{"compound": "cesium tellurium chloride", "space_group": "No. 225", "method": "LDA", "formation energy [eV/atom]": -1.53}
{"compound": "RuCoZnGe", "space_group": "No. 216", "method": "PBE", "remark": "doubtful: it includes the strain energy of another functional's geometry", "formation energy [eV/atom]": -0.12}
{"compound": "InBP2(11-20) surface", "space_group": "No. 160", "system": "3.7 Å slab", "method": "PW91", "ionization energy [eV]": 5.43}
{"compound": "theta-Al2O3", "space_group": "C2/m", "system": "(100) surface, 5.8 Å film", "method": "PBE", "calculated band-gap energy [eV]": 4.19, "lab value": "bulk Al2O3 (θ, C2/m): band gap = 7.4 eV"}
{"compound": "Li2AgIn", "space_group": "F-43m", "system": "neutral Ag vacancy, 32-atom cell", "method": "PBEsol", "mean density of states in a window of roughly ±0.4 eV centred on EF [states/eV per atom]": 0.333}
{"compound": "fluorite-type strontium chloride(1 1 1) surface", "space_group": "No. 225", "system": "8.0 Å slab", "method": "r2SCAN+rVV10+SOC", "ionization energy [eV]": 7.58}
{"compound": "In4Ga2Se5S", "space_group": "No. 8", "system": "ultrathin sheet, 2 monolayers", "method": "r2SCAN+D4", "remark": "doubtful", "electron affinity (EA) [eV]": 4.29}
{"compound": "KLaTi2O6", "space_group": "No. 123", "system": "N substitutional on O (site 2 of 3), N doping level: 16.7%", "method": "LDA", "remark": "doubtful", "largest local magnetic moment (spin contribution) [Bohr magnetons]": 0.450}
{"compound": "NiAgIn4(1 0 0) surface", "space_group": "No. 97", "system": "13.6 Å slab", "method": "PBEsol", "WF [eV]": 4.05}
{"compound": "Sb3Se8", "space_group": "No. 148", "method": "PET-OMAD-S (machine-learned potential)", "bulk modulus B0 [GPa]": 41}
{"compound": "Li2GaPTe", "system": "(110) film, about 10 Å thick (on the ordered crystal's own axes), with Na for the outermost Li", "method": "PBE", "remark": "doubtful", "mean density of states in a window of roughly ±0.2 eV centred on EF [states/eV per atom]": 0.128}
{"compound": "Cs6KRbBr4I4", "space_group": "No. 12", "method": "PBEsol", "formation energy [eV/atom]": -1.78}
{"compound": "Nb2C", "space_group": "P-3m1", "method": "PBEsol", "formation energy [eV/atom]": -0.55, "lab value": "Nb2C (phase not stated): formation enthalpy = -190 kJ/mol (298 K)"}
{"compound": "Hf2PS2Cl", "space_group": "No. 6", "system": "ultrathin sheet, 4 monolayers", "method": "r2SCAN", "calculated minimum direct band gap [eV]": 0.424}
{"compound": "Ge3Hf2SiN8", "space_group": "No. 5", "method": "LDA", "formation energy [eV/atom]": -0.98}
{"compound": "beta-AlGaO3(1 0 0) surface", "system": "20.9 Å slab", "method": "HSE06@PBE", "calculated minimum direct band gap [eV]": 4.303, "lab value": "AlGaO3 (alloy, R-3c): band gap = 6.45 eV (film, XPS energy-loss onset)"}